First-principles data

* Cs₂CaCd₂S₄ in C2/m, -2.4% uniaxial strain along [100]: r2SCAN lattice constant a 15.67 Å, lattice constant b 4.266 Å, lattice constant c 8.159 Å, density 4.207 g/cm³, mean distance to the nearest neighbour 2.785 Å, shortest distance from Cd to its first shell of neighbours 2.461 Å
* InGa₃AlN₅ in R3m, +1.6% biaxial strain in the (0001) plane: HSE06 lattice constant a 3.278 Å, lattice constant c 39.52 Å, density 5.704 g/cm³, mean distance to the nearest neighbour 1.948 Å, shortest distance from Ga to its first shell of neighbours 1.923 Å, longest distance from Ga to its first shell of neighbours 1.994 Å
* Ga5AlN2P4 in P3m1: r2SCAN lattice constant a 3.649 Å, lattice constant c 17.92 Å, density 4.240 g/cm³, mean distance to the nearest neighbour 2.164 Å, shortest distance from P to its first shell of neighbours 2.287 Å, longest distance from P to its first shell of neighbours 2.359 Å
* barium zinc tungstate in Fm3̄m: r2SCAN lattice constant a 8.138 Å, density 7.640 g/cm³, mean distance to the nearest neighbour 2.143 Å; vs experimental value: a = 8.122 Å (experimental value quoted from Iwakura et al.)
* MgHgSe₂ in I4̄2d: HSE06 lattice constant a 6.045 Å, lattice constant c 12.19 Å, density 5.709 g/cm³, mean distance to the nearest neighbour 2.602 Å, shortest distance from Se to its first shell of neighbours 2.578 Å, longest distance from Se to its first shell of neighbours 2.674 Å
* TiSnO₄ in I4̄m2: r2SCAN lattice constant a 3.861 Å, lattice constant c 10.21 Å, density 5.032 g/cm³, mean distance to the nearest neighbour 1.989 Å, shortest distance from Sn to its first shell of neighbours 2.009 Å, longest distance from Sn to its first shell of neighbours 2.120 Å
* Al6As5Sb in P3m1, +3% biaxial strain in the (0001) plane: r2SCAN lattice constant a 4.194 Å, lattice constant c 19.71 Å, density 3.641 g/cm³, mean distance to the nearest neighbour 2.481 Å, shortest distance from Al to its first shell of neighbours 2.462 Å, longest distance from Al to its first shell of neighbours 2.664 Å
* Hf2N2S in P-3m1: r2SCAN lattice constant a 3.569 Å, lattice constant c 6.400 Å, density 9.809 g/cm³, mean distance to the nearest neighbour 2.246 Å